Calculated properties

SiS (Cmc2₁) was studied in GW (G0W0 from r2SCAN), where its calculated bandgap energy equals 1.17 eV.

Within a calculation of effective masses (r2SCAN on HSE06's structure, without spin-orbit coupling), Na₄SiO₄ (P1̄) is found to have an electron density-of-states effective mass of 0.48 m0, a density of states effective mass of holes m_dh of 18.50 m0, an average hole effective mass of 20.62 m0, a minimum interband spacing to the next-higher band over near-edge electron states of 1.79 eV, a smallest principal value of the conduction-band effective mass tensor of 0.47 m0 and a maximum directional electron effective mass of 0.50 m0.

Within r2SCAN+rVV10, BaMnS₂ (Pnma) is found to have an atomic volume of 25.0 Å3/atom.

Within r2SCAN, the Fe₄CoAl₅(105) surface (P4/mmm) is found to have an E_surf of 1.70 J m-2.

Within r2SCAN, with independent particles, SrAs₃ (C2/m) is found to have a film extinction coefficient at 193 nm of 2.21, a 193 nm refractive index (RI) of the film of 1.51 and a thickness for OD 3 at 193 nm of 49 nm.

Within r2SCAN, from the Fermi surface, MgHf₂N₃ (Immm) is found to have an average plasma frequency of 5.33 eV.

Y₃Bi₂Se (C2/m) was studied in r2SCAN+rVV10, where its theoretical density equals 7.38 g cm⁻³, its formation energy with respect to competing phases equals 19 meV atom⁻¹, its energy of cohesion equals 4.89 eV/atom and its electronic DOS g(E_F) equals 0.32 per eV per atom.

the Zr₂PtSi₂(112) surface (Immm) was studied in r2SCAN, where its E_surf equals 1.81 J m-2.

AuAlTe₂ (Ibam) was studied in HSE06, where its calculated bandgap energy equals 1.41 eV.

Ta₃Se₂ (I4/mmm) was studied in rev-vdW-DF2, where its theoretical density equals 11.99 g cm⁻³, its formation energy with respect to competing phases equals 31 meV atom⁻¹ and its electronic DOS g(E_F) equals 0.42 per eV per atom.

BaCuAs (P6₃/mmc) was studied in r2SCAN, where its formation energy per atom equals -0.91 eV/atom.

Within r2SCAN, the Hf₃Si₂(201) surface (P4/mbm) is found to have a workfunction of 4.21 eV.

chalcopyrite ZnGeP₂ (I4̄2d) was studied in strained cells' levels (r2SCAN, without spin-orbit coupling), where its deformation potential constant for holes equals 1.9 eV.

Within r2SCAN+rVV10, Ta₈W (I4/mmm) is found to have an incompressibility of 217 GPa.

tetragonal BiOCl (P4/nmm) was studied in rev-vdW-DF2, where its atomic volume equals 18.9 Å3/atom. In experiments on it, the volume is 18.52 Å³/atom (diffraction).

PrCO (C2/m) was studied in HSE06 (remark: 4f levels left out), where its calculated minimum vertical gap between the valence and conduction bands equals 4.37 eV.

Cr₂UO₆ (P3̄1m) was studied in r2SCAN, where its magnetic moment per atom equals 0.00 μB per atom.

the Sc₄Sb₃S(201) surface (Cmmm) was studied in r2SCAN, where its E_surf equals 0.49 J m-2.

MnH6C2P2O6 (P-1) was studied in r2SCAN (remark: the magnetic order is undecided), where its magnetic moment per atom equals 0.29 μB per atom.

HgIn₂Se₄ (I4̄) was studied in r2SCAN+rVV10 (remark: without LO-TO splitting), where its ω_max(Γ) equals 220 1/cm.

GeTe (Pnma) (gap: HSE06, wavelength: 248, period: 100, width: 30, height: 150) was studied in r2SCAN with the gap of HSE06, with independent particles, where its 248 nm refractive index (RI) of the film equals 1.79 and its film extinction coefficient at 248 nm equals 3.02.

La3SnTe2 (C2/c) was studied in r2SCAN, where its modulus of rigidity (G) equals 30 GPa and its E-modulus equals 75 GPa.

Within Boltzmann equation in the hybrid HSE06, orthorhombic YF₃ (temperature: 300) (remark: relaxed again to a c axis 6% longer than its try's) is found to have an average κ_L at 300 K (HSE06, BTE) of 4.02 W/m·K, a min. principal κ_L (300 K, BTE, HSE06) of 2.86 W/m·K, a κ_L anisotropy (max/min) at 300 K from the HSE06 phonon BTE of 1.73, an avg. phonon linewidth/frequency (300 K, BTE, HSE06) of 3.20 % and a fractional contribution of the wave-like channel to κ_ph at T = 300 K (BTE, HSE06 force constants) of 12.95 %.

tetradymite-type Bi₂Te₂Se was studied in r2SCAN, where its theoretical density equals 7.24 g cm⁻³, its formation energy with respect to competing phases equals -11 meV atom⁻¹ and its energy of cohesion equals 2.67 eV/atom. In the lab, it shows a density of 8.08 g/cm³ (kawazulite, calculated from X-ray cell).